DFT results

| compound | space group | system | theory | result | experiment |
|---|---|---|---|---|---|
| silicon dichloride (SiCl$_2$) | Pnma | P at the Si position (P$_\text{Si}$), 1 in 8 | HSE06+D3(BJ) | theoretical highest occupied to lowest unoccupied eigenvalue gap 0.000 eV | - |
| strontium lanthanum oxide (SrLa$_2$O$_4$) | Fd$\bar{3}$m | P at the O position (P$_\text{O}$), 1 in 16 | HISS | theoretical highest occupied to lowest unoccupied eigenvalue gap 1.749 eV; net μ$_{spin}$ per cell 1 μB; largest on-site spin moment 0.608 μB | - |
| TiPdSi | Pnma | - | HSE | theoretical highest occupied to lowest unoccupied eigenvalue gap 0.049 eV | - |
| perovskite copper selenite | Pnma | - | HSE | theoretical highest occupied to lowest unoccupied eigenvalue gap 3.123 eV; largest on-site spin moment 0.748 μB | CuSeO3 (P21/c): ordered moment 0.73 μB (for Cu, the larger of two copper sites' moments, at 1.5 K, by neutron diffraction, on a powder and a single crystal) |
| InSiTe$_3$ | P$\bar{3}$1m | Rh at the Te position (Rh$_\text{Te}$), 16.7% Rh | HSE06+D3(BJ) | theoretical highest occupied to lowest unoccupied eigenvalue gap 0.000 eV | - |
| ordered In$_{0.25}$Ga$_{0.75}$P$_{0.75}$Sb$_{0.25}$ | Pmm2 | - | DFT-LDA | theoretical highest occupied to lowest unoccupied eigenvalue gap 0.000 eV | - |
| α-Zn3P2 | P42/nmc | Ir substituting for Zn (site 1 of 3), 1 in 24 | GGA-PBEsol | theoretical highest occupied to lowest unoccupied eigenvalue gap 0.000 eV | - |
| trigonal At1 Co1 O6 Pb1 | #149 | neutral vacant oxygen site, cell size N_atoms = 27 | HSE | theoretical highest occupied to lowest unoccupied eigenvalue gap 1.038 eV | - |
| intermetallic Zr$_3$Au$_2$Al | Fd$\bar{3}$m | Mo at the Zr position (Mo$_\text{Zr}$), 1 in 12 | AM05 | theoretical highest occupied to lowest unoccupied eigenvalue gap 0.000 eV | - |
| Ti3GeO8 | P-4m2 | Nb substituting for Ti (site 1 of 2), 1 in 12 | HSE | theoretical highest occupied to lowest unoccupied eigenvalue gap 0.000 eV | - |
| RbP$_2$H$_3$O$_6$ | P$\bar{1}$ | Si at the P position (Si$_\text{P}$) (site 2 of 2), 1 in 4 | DD-RSH-CAM | theoretical highest occupied to lowest unoccupied eigenvalue gap 4.952 eV; net μ$_{spin}$ per cell 1 μB; largest on-site spin moment 0.133 μB | - |
| Zr2Br5Cl | Amm2 | neutral Zr interstitial, 32-atom cell | HSE06+D3(BJ) | theoretical highest occupied to lowest unoccupied eigenvalue gap 0.078 eV | - |
| kesterite Cu$_2$ZnGeTe$_4$ | - | Si at the Te position (Si$_\text{Te}$), 1 in 16 | HSE | theoretical highest occupied to lowest unoccupied eigenvalue gap 0.000 eV | - |
| Nb2CSTe | P3m1 | As substituting for Te, 1 in 7 | HSE06+D3(BJ) | theoretical highest occupied to lowest unoccupied eigenvalue gap 0.000 eV | - |
| ordered Sn$_{0.125}$Ge$_{0.875}$Se$_{0.875}$Te$_{0.125}$ | Pmm2 | - | r2SCAN+SOC | theoretical highest occupied to lowest unoccupied eigenvalue gap 0.062 eV | - |
| α-copper indium diselenide | - | Sb at the In position (Sb$_\text{In}$), 25% Sb | r²SCAN | theoretical highest occupied to lowest unoccupied eigenvalue gap 0.036 eV | - |